Simulation summary

vdW-DF2 predicts that trigonal In2LaNaP2 (P-3m1) has a calculated bandgap of 0.0 eV.
HSE06 gives trigonal B2CaF8 (P-3m1) a calculated bandgap of 10.3 eV.
r2SCAN gives trigonal BiGaO6Se (P312) (cell parameters taken from BiGaTeO6) (remark: doubtful: two programs disagree under PBEsol) a calculated bandgap of 2.0 eV.
r2SCAN predicts that monoclinic Nb2NiTa8 (C2/m) has a calculated bandgap of 0.0 eV.
LAK gives hexagonal OV (P-62m) (cell parameters taken from TiO) a calculated bandgap of 0.0 eV.
r²SCANh predicts that EuFCl (P4/nmm) (+1% uniaxial strain along [001]) has a calculated bandgap of 1.8 eV.
HSE06 gives trigonal Mg2O3Zn (P-3m1) a calculated bandgap of 4.8 eV.
HSE06 gives cubic Lu3Sb4Sc (Pm-3m) (-1.5% [111] uniaxial strain) a calculated bandgap of 0.0 eV.
HSE06 gives Pb6Ge4Se4TeS5 (Pm) a calculated bandgap of 0.8 eV.
RS-DDH gives monoclinic Br2ISc (C2/m) (+2.4% equibiaxial strain in (001), other strain components zero) a calculated bandgap of 4.4 eV.
HSE06 gives Rb2MoOCl5 (I4mm) (+2% biaxial strain in the (110) plane, other dimensions held) a calculated bandgap of 2.7 eV.
vdW-DF predicts that cubic Cd3S4Zn (P-43m) has a calculated bandgap of 1.2 eV.
PBEsol+DMFT gives tetragonal CuFeO3SeSr2 (P4/nmm) a calculated bandgap of 1.8 eV.
HSE12s gives cubic SnTi3 (Pm-3m) (+1.6% equibiaxial strain in (001), other strain components zero) a calculated bandgap of 0.0 eV.
WC predicts that orthorhombic As2In3P (Immm) has a calculated bandgap of 0.0 eV. Measurements on As2In3P (alloy, F-43m) find a band gap of 0.7 eV (0 K, transmission edge and photoluminescence).
PBEsol predicts that monoclinic Se2Te2V3 (C2/m) ((010)-layered antiferromagnetic order) has a calculated bandgap of 0.0 eV.
HSE06 predicts that CdPbSeTe (P4/nmm) has a calculated bandgap of 0.6 eV.
HSE06 gives Mg3CdTi4N8 (P1) a calculated bandgap of 3.2 eV.
MN12-SX predicts that α-CF4 has a calculated bandgap of 11.8 eV.
r2SCAN predicts that ilmenite-type ZnTiO3 (R-3) (+3% biaxial strain in the (0001) plane, other dimensions held) has a calculated bandgap of 3.4 eV. Measurements on unstrained ZnTiO3 (R-3) find a band gap of 3.06 eV.
HSE06 predicts that trigonal Hf4S4Se6Sn (P3m1) (+2% [1-100] uniaxial strain) has a calculated bandgap of 1.0 eV.
BLYP gives tetragonal In4La3Y (P4/mmm) a calculated bandgap of 0.0 eV.
r²SCAN+SOC gives tetragonal ErMoO4 (I4_1/amd) (remark: doubtful) a calculated bandgap of 0.0 eV.
GW (G0W0@PBEsol) gives TiRh (P4/mmm) a calculated bandgap of 0.0 eV. Experimentally, TiRh (phase not stated) has a band gap of 0 eV (a metal, no gap).